First-principles data

Formula, Symmetry, Case, measured, Method, Result
Pb2FeNbO6, P4/mmm, +0.8% biaxial strain in the (001) plane, -, r2SCAN, total magnetic moment per atom 0.49 Bohr magnetons per atom
MoTe2, -, "sheet, +0.8% biaxial strain in its plane", -, WC, density of states within about 0.2 eV of the Fermi energy 0.209 states/eV per atom; strain energy E_s 1.698 meV per atom; average in-plane stress (tensile positive) 0.934 N/m
BaSi, Cmcm, -, volume 30.97 Å³/atom (diffraction), PW91, average volume per atom 31.6 Å³ per atom
In7BP6As2, Pm, -, -, HSE06@PBE, calculated band gap E_g 0.86 eV
Cs2LiSbI6, Fm-3m, -, -, HSE06@PBE, calculated band gap E_g 2.23 eV
InGaAlP3, P3m1, -0.75% uniaxial strain along [1-100], -, GFN1-xTB (tight binding), softest optical mode frequency at q = 0 (negative if unstable) 49.69 cm-1
NbWS3Te, P3m1, -3% biaxial strain in the (0001) plane, -, PBE+D3(BJ), ε_zz (z normal to the (0001) plane) 1.842 %
NaCuSe, P4/nmm, "+2% uniaxial strain along [110], other dimensions held", -, HSE06, calculated band gap E_g 1.21 eV
K2NaAlF6, Fm-3m, -0.75% biaxial strain in the (111) plane, -, HSE06@PBE, "calculated direct gap E_g,dir 9.460 eV"
vacancy-ordered double perovskite K2SnBr6, Fm-3m, -, a = 10.48 Å (K2PtCl6 type); K2SnBr6 (phase not stated): density 3.783 g/cm³, r2SCAN, crystallographic density D_x 3.734 g/cm^3; average nearest-neighbor distance 2.870 angstrom; lattice constant a 10.64 angstrom; average nearest-neighbor distance at the 6-coordinate Sn site 2.616 angstrom
WMoSe4, P-6m2, +1.5% biaxial strain in the (0001) plane, "Mo0.5W0.5Se2 (monolayer, P63/mmc): optical gap 1.57 eV (monolayer, 300 K, photoluminescence)", HSE06, calculated band gap E_g 1.20 eV
defect chalcopyrite CdIn2Te4, I-4, on the lattice of CdGa2Te4, "unstrained CdIn2Te4 (I-4): smallest direct gap 1.25 eV (293 K, unpolarized, optical absorption)", PBEsol0, "calculated direct gap E_g,dir 2.078 eV"